crystal & space group & case & expt. & theory & remark & result \\
\hline
Zn5S4Se & No. 160 & -1.5% uniaxial strain along [11-20] & - & GGA-PBE & - & cell volume per atom 20.7 Å3/atom \\
WMoS2Se2 & No. 6 & +1.5% biaxial strain in the (001) plane & - & rev-vdW-DF2 & doubtful & conduction-band effective mass 0.66 m0 \\
Mn4N & No. 221 & - & - & PET-OMat-S (machine-learned potential) & - & vL (polycrystal) 6.941 km/s; transverse acoustic velocity vT in polycrystalline form 4.061 km/s; elastic-constant Debye temperature TD 611.8 K \\
Pd2NiB3 & No. 63 & +3% uniaxial strain along [010], other dimensions held & - & GGA-PBEsol & - & calculated electronic band gap 0.00 eV \\
Nb2CN & Imma & - & - & r²SCAN & - & heat of formation -0.97 eV per atom \\
Mg3ZnO4 & No. 12 & - & - & GGA-PBEsol & - & cell volume per atom 9.4 Å3/atom \\
perovskite CdSnO3 & - & - & band gap = 3.0 eV (powder) & PBE+D3 & - & calculated electronic band gap 0.63 eV \\
Ag2Co3F8 & No. 166 & - & - & rev-vdW-DF2 & - & cell volume per atom 14.2 Å3/atom \\
BaAl2HfO6 & No. 121 & - & - & GGA-PBE & - & hole eff. mass (directional harmonic avg.) 0.985 m0 \\
MnNiCl2I2 & No. 8 & - & - & LDA & - & total magnetic moment per atom 1.12 μB per atom \\
RhCo & No. 166 & - & - & MS2 & doubtful: it includes the strain energy of another functional's geometry & relative energy E_rel (reference: P-6m2 structure) 30.10 meV per atom \\
rock-salt LaSb & Fm-3m & -1% biaxial strain in the (001) plane & - & vdW-DF2 & doubtful & mean density of states in a window of roughly ±0.2 eV centred on EF 0.101 states/eV per atom \\
Sc3AlO6 & No. 146 & - & - & GGA-PBEsol & doubtful & conduction-band effective mass 2.41 m0 \\
antifluorite Na2Se & No. 225 & +1% biaxial strain in the (110) plane & unstrained Na2Se (Fm-3m): volume = 26.31 Å³/atom (diffraction) & GGA-PBEsol & - & cell volume per atom 26.1 Å3/atom \\
C15 ScAl2 & - & - & melting point = 1693 K & GGA-PBEsol & - & mean density of states in a window of roughly ±0.2 eV centred on EF 0.606 states/eV per atom; melting point 1634 K \\
Sr2ZrTiO6 & Pmm2 & - & - & MS2 & - & calculated electronic band gap 2.85 eV \\
3C-AlN & - & - & band gap = 5.34 eV (zincblende) & GGA-PBE & - & calculated electronic band gap 3.32 eV \\
GaAl3As4 & No. 10 & -1% biaxial strain in the (100) plane & - & GGA-PBE & - & mean density of states in a window of roughly ±0.2 eV centred on EF 0.325 states/eV per atom; strain energy 1.639 meV per atom; mean in-plane stress σ∥ (positive = tensile) -1.255 GPa \\
half-Heusler TiPtGe & - & +1.6% biaxial strain in the (001) plane & - & GGA-PBEsol & without LO-TO splitting & top zone-centre optical mode 250 1/cm \\
CuSnO2 & No. 99 & +3% biaxial strain in the (001) plane, other dimensions held & - & LDA & doubtful & mean density of states in a window of roughly ±0.2 eV centred on EF 0.484 states/eV per atom; Fermi velocity averaged over the Fermi surface 3.002 10⁵ m/s \\
zinc-blende CdS & No. 216 & - & CdS (P63mc): bulk modulus = 61.5 GPa & MACE-MPA-0 (machine-learned potential) & - & bulk modulus K 51 GPa \\
HfZrTi2Si8 & No. 8 & at 8 GPa & - & GGA-PBE & - & cell parameter a 7.124 angstrom; lattice parameter b 7.144 angstrom; unit-cell parameter c 7.129 angstrom; mass per unit volume 5.579 g/cm^3; mean nearest-neighbour distance 2.502 angstrom; shortest bond length from Zr to its first coordination sphere 2.638 angstrom \\
BaAl2SnO6 & No. 155 & - & - & GGA-PBEsol & doubtful: the gap is so narrow that the bands may be inverted & hole eff. mass (directional harmonic avg.) 1.097 m0 \\
PbBiFeTiO6 & No. 44 & +3% biaxial strain in the (001) plane & - & r²SCAN & - & total magnetic moment per atom 0.50 μB per atom \\